Computed values

- Ti2SrBaO6 (R3m, no. 160): PBEsol+U calculated direct gap Eg,dir 2.377 eV [measured: Ti2SrBaO6 (alloy, Pm-3m): smallest direct gap 3.96 eV (film, optical transmittance)]
- La3Si2 (P4/mbm, no. 127), -1.6% biaxial strain in the (001) plane: r2SCAN strain component in the direction normal to (001) 1.162 %
- anti-K2NiF4-type Ca4Sb2O, -3% biaxial strain in the (001) plane, other dimensions held: PBEsol wavenumber of the lowest-lying optical phonon at the Brillouin zone centre (negative if imaginary) 60.47 1/cm
- WPtGe (P-62m): SevenNet-0 (machine-learned potential) wavenumber of the lowest-lying optical phonon at the Brillouin zone centre (negative if imaginary) -116.3 1/cm
- 10H-SiC (P3m1, no. 156), -2% uniaxial strain along [0001]: PBEsol avg. transverse strain εT 0.209 %
- WHfSi4 (C2/m, no. 12): PET-MAD-S 1.6 (machine-learned potential) bulk modulus K 149 GPa
- wurtzite ZnSe (P6_3mc, no. 186): HSE06@PBE calculated band gap 2.3 eV [measured: band gap 2.8 eV (wurtzite, 300 K, direct)]
- YCrO3 (Pnma), -0.5% biaxial strain in the (001) plane: PBE (remark: not the ground state) largest single-site spin moment (m_max) 2.756 μ_B, energy relative to the unstrained structure 0.640 meV atom⁻¹, average in-plane stress (tensile positive) -1.604 GPa [measured: unstrained YCrO3 (orthorhombic perovskite, Pnma): ordered moment 3 μB (for Cr, neutron diffraction)]
- Cu2Si (P6_3/mmc, no. 194), at 6 GPa: vdW-DF-cx mean density of states in a window of roughly ±0.2 eV centred on EF 0.271 states/eV per atom
- AlTaO4 (Pc): HSE06@PBE calculated band gap 5.2 eV
- NiAs-type MoN (P6_3/mmc, no. 194): PBE (remark: doubtful) mean magnitude of the group velocity on the Fermi surface 3.518 10⁵ m/s
- TiSiS4 (P-4m2, no. 115): HSEsol calculated band gap 1.5 eV
- ScKF4 (I-4m2, no. 119): GW (G0W0 from PBE) calculated band gap 10.4 eV
- RbV3NbO9 (Pmn21): PBE+U largest single-site spin moment (m_max) 1.080 μ_B
- Ag2Zr (I4/mmm, no. 139): SCAN (remark: doubtful: it includes the strain energy of another functional's geometry) formation energy per atom -0.1 eV per atom
- In2TeS (Fmmm, no. 69), -1.6% uniaxial strain along [001]: PET-MAD-S 1.6 (machine-learned potential) energy relative to the unstrained structure 0.601 meV atom⁻¹, σ_uniaxial (tensile > 0) -0.412 GPa
- CsK3Cl4 (Pm-3m), +0.8% biaxial strain in the (001) plane: PBE calculated density 2.219 g cm⁻³, avg. NN distance rNN 3.298 Å, shortest center-to-vertex distance in the Cl coordination polyhedron 3.298 Å, longest Cl bond length in the first coordination shell 3.334 Å, strain component in the direction normal to (001) -0.278 %
- Ni4CoSi10 (R-3m, no. 166), +1.5% uniaxial strain along [0001]: rev-vdW-DF2 mean density of states in a window of roughly ±0.4 eV centred on EF 0.249 states/eV per atom
- In2GaScN4 (Pm), on the lattice of In2GaAlN4: r2SCAN average electron effective mass 0.22 mₑ
- ZnMgSe2 (P3m1, no. 156): PBEsol cell length a 4.086 Å, c 6.711 Å, calculated density 4.238 g cm⁻³, avg. NN distance rNN 2.475 Å, shortest center-to-vertex distance in the Zn coordination polyhedron 2.444 Å, longest Zn bond length in the first coordination shell 2.483 Å
- NbWS4, nanosheet: r2SCAN mean density of states in a window of roughly ±0.2 eV centred on EF 0.410 states/eV per atom
- Al4Ga4As7Sb (Pm, no. 6): HSE06@PBE calculated direct gap Eg,dir 1.165 eV
- Al2B3N3P2 (Cm): SevenNet-0 (machine-learned potential) (remark: without LO-TO splitting) highest optical phonon frequency at Γ 970 1/cm
- ilmenite SnCdO3 (R-3, no. 148): r2SCAN calculated density 7.070 g cm⁻³, avg. NN distance rNN 2.092 Å, cell length a 5.490 Å, c 15.07 Å, minimum nearest-neighbour distance for Sn 2.056 Å [measured: a = 5.453, c = 14.96 Å; SnCdO3 (perovskite type, Pnma): density 7.615 g/cm³ (X-ray cell volume)]
- CdSnO2 (P4/nmm, no. 129), on the lattice of SnGeO2: SCAN mean density of states in a window of roughly ±0.2 eV centred on EF 0.551 states/eV per atom
- Mo2W2S3Se5 (P3m1, no. 156): HSE06@PBE calculated band gap 1.1 eV
- HfTi2BaO6 (R32, no. 155), at 6 GPa: PBE mean density of states in a window of roughly ±0.2 eV centred on EF 0.403 states/eV per atom, spin polarisation near the Fermi level 36.77 %, largest single-site spin moment (m_max) 0.536 μ_B
- In2Au3Sb (C2/m, no. 12): PBE Sb-site bond length averaged over the 8 nearest neighbours 2.995 Å
- TiSi2O6 (C222, no. 21), on the lattice of GeSi2O6: HSE06 calculated direct gap Eg,dir 6.473 eV
- Ni3CoSi8 (Pmmm, no. 47), -2% biaxial strain in the (001) plane: PBE mean atomic volume 13 A^3/atom
- Ti3PbBa2O9 (P4/mmm, no. 123): PBEsol calculated density 6.894 g cm⁻³, avg. NN distance rNN 2.134 Å, cell length a 3.955 Å, c 11.85 Å, Pb-site bond length averaged over the 12 nearest neighbours 2.780 Å
- Hf3NbTi2C6 (C2/m), +1% biaxial strain in the (001) plane: PBE mean atomic volume 12 A^3/atom